First-principles data

Crystal; Space group; Case; measured; Method; Calculated bandgap [eV]
trigonal YScInN₃; P3m1; -; -; PBE; 1.18
trigonal Ga₂AlN₃; P3m1; -; Ga2AlN3 (alloy, P63mc): band gap 4.09 eV (film, photoluminescence peak); HSE06+D3(BJ); 3.66
tetragonal PtS (platinous sulfide); P4₂/mmc; -; band gap 0.64 eV (thermal gap); HSE06@PBE; 1.58
tetragonal Ga₂PN; P4̄m2; -; -; PBE0; 1.03
cubic zinc monosulfide; -; at 4.5 GPa; ZnS (zinc blende, F-43m) at ambient pressure: band gap 3.7 eV; GW (G0W0@PBE); 3.61
zinc-blende BP; F-43m; -; band gap 2.0 eV (zinc blende); HSE06; 1.98
hcp Zn; P63/mmc; -; band gap 0 eV (a metal, no gap); LAK; 0.00
sphalerite zinc monoselenide; -; (001) biaxial strain, ε = -1%; unstrained ZnSe (sphalerite, F-43m): band gap 2.58 eV (at Γ); HSE06@PBE; 2.40
half-Heusler ScNiSb; F4̄3m; -; band gap 0.38 eV (Arrhenius fit of resistivity); SCAN; 0.38
trigonal SrGaSiH; P3m1; -; -; PBEsol; 0.27
trigonal Pd₂CuAu; P3m1; at the lattice parameters of Pd₂CuIn; -; optB88-vdW; 0.00
trigonal AlB₂N₂P; P3m1; (0001) biaxial strain, ε = +0.75%; -; PBE0; 1.69